Simulation summary

* ordered AlP0.6As0.4 (space group R3m), (0001)-plane biaxial strain: -2.4%: HSE06 computed bandgap 1.78 eV
* InAsO4 (indium orthoarsenate) (space group I41/amd): PBEsol softest optical mode frequency at q = 0 (negative if unstable) 55.97 cm-1, one-third of the trace of the high-frequency dielectric tensor 4.144, α_V/3 (300 K) 5.284 ×10⁻⁶ K⁻¹, α_⊥c(300 K) 6.696 ×10⁻⁶ K⁻¹, linear thermal expansion coefficient parallel to the c axis at 300 K 2.459 ×10⁻⁶ K⁻¹, mode-averaged Grüneisen parameter at T = 300 K 0.821
* ordered Cd0.4Zn0.6Te (space group I-4m2): PET-OMat-S (machine-learned potential) softest optical mode frequency at q = 0 (negative if unstable) 33.30 cm-1, isotropic average of the lattice thermal conductivity tensor at 300 K 5.296 W/m·K, 300 K lattice thermal conductivity (LTC) transverse to the c axis 5.992 W/m·K, direction-averaged lattice contribution to the thermal conductivity at 300 K with every element isotopically pure 5.401 W/m·K
* In2CdF4 (space group I4/mmm), +3.6% biaxial strain in the (001) plane, other dimensions held: HSE06 computed E_g (direct) 2.093 eV
* InGa3P3Sb (space group R3m): LDA (remark: doubtful: it includes the strain energy of another functional's geometry) ΔH_f -0.22 eV atom⁻¹
* Cs2Rb2TeHI (space group Imm2): rev-vdW-DF2 bulk modulus B 12 GPa
* La2PdAl6 (space group P-3m1): PBEsol C33 113.7 GPa, C44 46.71 GPa, polycrystalline Poisson's ratio ν (Hill average) 0.294, v_L (polycrystal) 5.111 km/s, polycrystalline transverse sound velocity 2.763 km/s, θ_D^el 337.2 K
* Hf2NbInC (space group P4/mmm): PBEsol ΔH_f -0.43 eV atom⁻¹
* TiCo2Pt (space group P4/mmm), ε_biax = -2.25% in the (001) plane, all other strains zero: PBEsol+DMFT max. long-lived d moment (PM state) 0.363 μB, largest instantaneous d-shell magnetic moment 1.594 μB, quasiparticle mass enhancement factor m*/m_b 1.638
* MoPt2-type VPt2, (001)-plane biaxial strain: -1%: r2SCAN lattice parameter a 2.693 Å, b lattice parameter 3.757 Å, cell parameter along the c axis 8.450 Å, crystallographic density D_x 17.14 g/cc, average nearest-neighbor distance 2.675 Å, shortest Pt–X distance (X in the first shell) 2.675 Å [experiment: VPt2 (Immm): a = 2.724 Å (X-ray powder diffraction, on the paper's own axes)]
* PbSnS2 (space group C2/m): PET-OMat-S (machine-learned potential) softest optical mode frequency at q = 0 (negative if unstable) -40.13 cm-1
* Tl2Ga2AlSb5 (space group R3m): AM05 DOS within ~0.2 eV of E_F 0.070 states/eV per atom